DFT results

According to LDA, a 2D sheet of O6ReW (Amm2) (1-layer slab) has a DOS within ~0.2 eV of EF of 0.370 states/eV per atom.
At the HSE level, AlGaK4Li2P4 (I222) (remark: doubtful: it includes the strain energy of another functional's geometry) shows a heat of formation of -0.7 eV/atom.
According to r2SCAN+SOC, a substitutional W impurity at the Nb site in CCuNb2 MAX phase (1 of 16 replaced) has a DOS within ~0.4 eV of EF of 0.602 states/eV per atom.
At the SCAN level, a neutral Pt-on-Sn antisite in Pt4GaSn (P4/mmm) (24-atom cell, from the pure elements) (remark: doubtful: it includes the strain energy of another functional's geometry) shows an E_form of 2.4 eV.
According to LDA, CsMnCl3 (Pm-3m) has a maximum atom-resolved spin moment of 4.660 Bohr magnetons.
According to GGA-PBEsol, Br2CsF (P4/mmm) has a cell volume per atom of 33 A^3/atom.
Experiment gives MnRu2Sb (Fm-3m) an ordered moment of 4.4 μB (for Mn, neutron diffraction). According to GGA-PBEsol, MnRu2Sb (Fm-3m) has a DOS within ~0.4 eV of EF of 0.563 states/eV per atom, an electron spin polarization in an energy window around EF of 90.35 % and a maximum atom-resolved spin moment of 3.495 Bohr magnetons.
At the SevenNet-0+D3(BJ) (machine-learned potential) level, a neutral Sr vacancy in Sr4PbSe5 (I4/m) (30-atom cell, from the pure elements) shows an E_form of 5.7 eV.
At the r2SCAN+SOC level, Mo3Ta(1 0 1) (P4/nmm) (9.2 Å slab) (remark: doubtful: it includes the strain energy of another functional's geometry) shows a surface formation energy of 3.6 J/m2.
At the rVV10 level, a 2D sheet of Se6VZr2 (R-3) (number of layers: 2) shows a cleavage energy of 0.4 J/m2.
According to GGA-PBEsol, Al3GeSc2Si (Cm) has an incompressibility of 97 GPa.
According to r²SCAN, a substitutional Ni impurity at the Co site in delafossite CoO2Pt (1 of 7 replaced) has a DOS within ~0.4 eV of EF of 0.244 states/eV per atom, an electron spin polarization in an energy window around EF of 32.76 %, a total spin magnetic moment of the cell of 1.795 Bohr magnetons and a maximum atom-resolved spin moment of 1.465 Bohr magnetons.
According to r²SCAN, Fr2Se3 (Cmc21) has a calculated Eg^dir of 1.138 eV.
According to HISS, the (010) surface of V5Ru6Zn (Cmmm) (18.9 Å film) has a calculated band gap Eg of 0.0 eV.
According to r²SCAN, Al substituting for Co (next to 8 Co, 2 Nb and 2 W) in TiNbWCo9 (Amm2) (1 in 18) has a DOS within ~0.4 eV of EF of 0.746 states/eV per atom.
At the GGA-PBEsol level, Ba2BiKO5 (Immm) shows a lowest zone-centre optic mode frequency (negative when imaginary) of -30.90 1/cm.
According to MS2, Sc3SiSn4 (P-6) (remark: doubtful: it includes the strain energy of another functional's geometry) has a mixing energy relative to Sc3Si5 and Sc3Sn5 in the P-62m structure of 19.36 meV/atom.
At the MS-PBEl level, a neutral Ta antisite on the Si site in ordered TaSi0.5Ge0.5 (Pmm2) (relative to the pure elements, supercell of 32 atoms) (remark: doubtful: it includes the strain energy of another functional's geometry) shows an E_form of 0.8 eV.
According to r2SCAN+SOC, V4W3(1 0 1) (I4/mmm) (9.1 Å slab) (remark: doubtful: it includes the strain energy of another functional's geometry) has a surface formation energy of 3.4 J/m2.
According to r²SCAN, the (100) surface of BaMgBiH (P4/nmm) (9.4 Å film) has an IP of 3.4 eV.
At the r²SCAN level, a neutral Cu-site vacancy (13-fold site) in Cu3Hf5 (P4/mmm) (32 atoms per supercell) shows an avg. 1NN radial relaxation around the defect (+ outward, − inward) of -0.035 Å and a max. displacement of host atoms of 0.087 Å.
According to GAM, Br6SeTl2(1 0 1) (I4/m) (17.7 Å slab) has an E_vac − E_CBM of 4.5 eV.
According to HSE12s, a (001) surface slab of Cr2O6Te (thickness t ≈ 9 Å) has an IP of 8.5 eV.
According to r²SCAN, ordered Sc0.2In0.8N(1 0 0) (I4/m) (7.3 Å slab) (remark: doubtful: the cells may differ in a second way, such as a distortion that only some of them made, so their differences needn't come from the stated change) has a surface formation energy of 1.1 J/m2.